Calculated properties

Calculations on Ge1 In2 S5 (#1) with PBEsol+D3 (remark: doubtful: it includes the strain energy of another functional's geometry) yield a ΔHf of -0.44 eV per atom.
With GGA-PBEsol, we obtain for Co1 Ir1 Mg1 Sn1 (#216) a DOS within ~0.2 eV of EF of 0.475 states/eV per atom, a mean Fermi velocity ⟨vF⟩ of 3.854 10⁵ m/s, a spin polarisation in the vicinity of the Fermi level of 40.84 %, a Voigt–Reuss–Hill shear modulus of 48.25 GPa, a Hill-averaged Young's modulus of 132.1 GPa and a second-order elastic constant C11 of 186.6 GPa.
In the lab, unstrained SnS (Pnma) shows a volume of 24.54 Å³/atom (diffraction). With r²SCAN, we obtain for herzenbergite (SnS) (-1.6% (001) biaxial strain) an average volume per atom of 25.4 Å³/atom.
As measured, unstrained Ag3Sn (Pmmn) has a volume of 18.49 Å³/atom (diffraction). Calculations on ε-Ag₃Sn (+1% (100) biaxial strain) with GGA-PBEsol yield an average volume per atom of 18.3 Å³/atom.